Simulation summary

Compound	Space group	experiment	Theory	Remark	Computed E_gap [eV]
Ba3CaTe2O9	P-3m1	-	DFT-HSE06	-	0.00
CeAu4Si2 (cerium gold silicide)	Cmmm, #65	-	DFT-r2SCAN	-	0.00
In-Sn-Bi compound In5Sn2Bi	Pbam, #55	-	DFT-HSE06	-	0.00
La4TeS3	P63/mmc, #194	-	DFT-HSE06	-	0.00
K2Zr6O13 (potassium zirconium oxide)	C2/m, #12	-	DFT-HSE06	-	6.10
Eu2MnH6	Fm-3m	-	DFT-HSE06	-	1.96
C10H13NOS	P-1	-	DFT-HSE06	-	3.94
PaRuP (protactinium ruthenium phosphide)	P-6m2, #187	-	DFT-HSE06	-	0.00
Tl3Y2BiSe6 (thallium yttrium bismuth selenide)	C2/m, #12	-	r2SCAN+rVV10	-	0.92
Rb3Tm2BiTe6 (rubidium thulium bismuth telluride)	C2/m, #12	-	DFT-HSE06	4f levels left out	2.74
AlCrV2O6	R3	-	DFT-HSE06	-	2.59
AuSc4Se2S	P2/m	-	DFT-r2SCAN	-	0.00
FrSnBr3 (francium tin bromide)	Pm-3m, #221	-	DFT-HSE06	-	0.72
NaCrVO5	C2/c	-	DFT-HSE06	-	1.54
CsSbS6	P21/c, #14	optical gap 2.25 eV (at an unstated temperature)	DFT-HSE06	-	2.31
Y2Be2SiO7	P-421m	-	DFT-HSE06	-	7.00